1. PbPS$_{3}$, sheet: PBE VBM depth below vacuum 6.11 eV
2. TaSnS$_{3}$Te (space group No. 156): optB88-vdW near-Fermi-level density of states (DOS, window half-width ≈ 0.2 eV) 0.505 states/eV per atom
3. ordered CdSe$_{0.625}$Te$_{0.375}$ (space group No. 156), -3% biaxial strain in (0001), no Poisson relaxation: Stillinger-Weber (force field) strain-induced change in total energy 19.74 meV per atom, average in-plane normal stress (+ tensile, − compressive) -3.684 GPa
4. fluorite-type platinum dialuminide (space group No. 225), (001)-plane biaxial strain: +1%: PET-OMAD-S (machine-learned potential) (remark: without LO-TO splitting) highest Γ-point phonon frequency 302 cm⁻¹
5. NbMoSe$_{4}$, sheet, +1.5% equibiaxial in-plane strain: revPBE near-Fermi-level density of states (DOS, window half-width ≈ 0.2 eV) 0.582 states/eV per atom
6. InGaAsSb (space group Pmm2), -1.5% biaxial strain in the (001) plane: PBEsol V/N 28.0 Å³/atom
7. ErSi$_{2}$ (erbium disilicide) (space group No. 191), ε = +2% along [0001], all other strain components zero: PBEsol (remark: doubtful: the cells may be in different spin or electronic states, so their differences needn't come from the stated change) total magnetic moment per atom 0.74 μB/atom
8. stannite Cu2ZnGeSe4 (space group I-42m): r²SCAN bulk elastic modulus 68 GPa
9. ordered In$_{0.5}$Ga$_{0.5}$Se (space group No. 23), (001)-plane biaxial strain: +1%: PET-MAD-S 1.6 (machine-learned potential) strain-induced change in total energy 1.112 meV per atom, average in-plane normal stress (+ tensile, − compressive) 0.654 GPa
10. KSc$_{3}$VP$_{4}$ (space group No. 215), (001)-plane biaxial strain: +1.2%: r²SCAN near-Fermi-level density of states (DOS, window half-width ≈ 0.2 eV) 0.840 states/eV per atom
11. ordered Sn$_{0.125}$Ge$_{0.875}$ (space group No. 156): GFN1-xTB (tight binding) V/N 25.3 Å³/atom
12. Fe$_{2}$PtPd (space group No. 25), spin polarization neglected: LDA near-Fermi-level density of states (DOS, window half-width ≈ 0.4 eV) 1.899 states/eV per atom
13. Ta$_{3}$SnS$_{6}$ (space group No. 193), (11-20)-plane biaxial strain: -2%: PBEsol calculated energy band gap 0.00 eV
14. cubic CuRh$_{2}$O$_{4}$: LDA total magnetic moment per atom 0.00 μB/atom
15. Ta4Ti2C3N3 (space group P-62m): SevenNet-l3i5 (machine-learned potential) E$_{f}$ -0.79 eV per atom
16. w-indium nitride, (0001)-plane biaxial strain: +3%: GFN1-xTB (tight binding) lowest optical phonon frequency at Γ (imaginary shown as negative) 67.13 cm⁻¹
17. MnFeTiO$_{5}$ (space group No. 8): PET-OMat-S (machine-learned potential) (remark: without LO-TO splitting) highest Γ-point phonon frequency 790 cm⁻¹
18. MoPI (space group No. 187), at p = 3 GPa: PW91 near-Fermi-level density of states (DOS, window half-width ≈ 0.2 eV) 0.607 states/eV per atom
19. Li$_{2}$NbBiO$_{6}$ (space group No. 146), (0001)-plane biaxial strain: +2.4%: PBE out-of-plane strain ε$_{⊥}$ for the (0001) orientation -0.593 %
20. Ta$_{2}$VTiSi$_{4}$ (space group No. 25), [010], [001] shear strain component = +4.5%: r²SCAN mean nearest-neighbour (NN) spacing 2.555 Å, minimum first-shell distance around V 2.509 Å, first-shell V bond distance (max.) 3.061 Å
21. GaAl$_{5}$P$_{6}$ (space group No. 156): LDA CBM effective mass 0.32 m0
22. Ba$_{2}$ZrSnO$_{6}$ (space group No. 123), +3.6% biaxial strain in (110), no Poisson relaxation: LAK (remark: doubtful) hole effective mass (harmonic mean over directions) 1.374 m0
23. Bi2O2Se (space group I4/mmm), +3.6% biaxial strain in the (110) plane: PBE V/N 20.6 Å³/atom [lab value: unstrained Bi2O2Se (I4/mmm): volume = 18.49 Å³/atom (diffraction)]
24. In$_{4}$NPAs$_{2}$ (space group No. 1), P1 chemical order, 58% hetero-pairs: PET-OMat-S (machine-learned potential) V/N 24.9 Å³/atom
25. Sr$_{2}$Cd$_{4}$TlIn (space group No. 166): PET-OMAD-S (machine-learned potential) VRH shear modulus G 9.09 GPa, VRH-averaged elastic modulus E 25.15 GPa, c$_{11}$ 53.17 GPa, c$_{12}$ 29.79 GPa, c$_{13}$ 25.79 GPa, c$_{33}$ 57.10 GPa
26. Zr$_{3}$Sn$_{3}$N$_{8}$ (space group No. 174): PBE (remark: doubtful) static ε$_{r}$ 13.3
27. CoNiGeSi (space group No. 11), (001)-plane biaxial strain: -3%: PBEsol calculated energy band gap 0.00 eV
28. ordered Mg$_{0.5}$Zn$_{0.5}$O (space group No. 166), (0001)-plane biaxial strain: -0.75%: PET-OMat-S (machine-learned potential) V/N 9.8 Å³/atom
29. MgZnTi2O6 (space group C2/c): SevenNet-l3i5 (machine-learned potential) VRH shear modulus G 27.44 GPa, VRH-averaged elastic modulus E 70.45 GPa, ν$_{H}$ 0.284, longitudinal wave velocity of the polycrystalline aggregate 5.065 km/s, v$_{t}$ (polycrystal) 2.783 km/s, Debye temperature from elastic wave velocities 390.9 K
30. ordered Si$_{2.5}$Ge$_{0.5}$C$_{2}$ (space group No. 8), +2.4% biaxial strain in (001), no Poisson relaxation: PBEsol near-Fermi-level density of states (DOS, window half-width ≈ 0.2 eV) 0.096 states/eV per atom, average in-plane normal stress (+ tensile, − compressive) 8.894 GPa
31. YSc$_{2}$In$_{2}$N$_{5}$ (space group No. 44), -1% [100] uniaxial strain: PBE a-axis length 3.275 Å, lattice parameter b 4.730 Å, lattice constant c 16.46 Å, density ρ 6.231 g/cm3, mean nearest-neighbour (NN) spacing 2.292 Å, minimum first-shell distance around In 2.307 Å
32. 1T-SnSSe, +2.4% [11-20] uniaxial strain: LDA calculated energy band gap 0.38 eV [lab value: SnSSe (alloy, P-3m1): band gap = 1.59 eV (nanostructure, diffuse reflectance)]